{"compound": "monoclinic InAl7As7P", "space_group": "No. 8", "system": "(100) in-plane biaxial strain of +1.5%", "method": "SevenNet-0 (machine-learned potential)", "volume [Å³/atom]": 24.3}
{"compound": "orthorhombic NiSi (nickel monosilicide)", "space_group": "No. 59", "method": "DFT-PBEsol", "volume [Å³/atom]": 11.3, "expt.": "NiSi (Pnma): volume 12.09 Å³/atom (diffraction)"}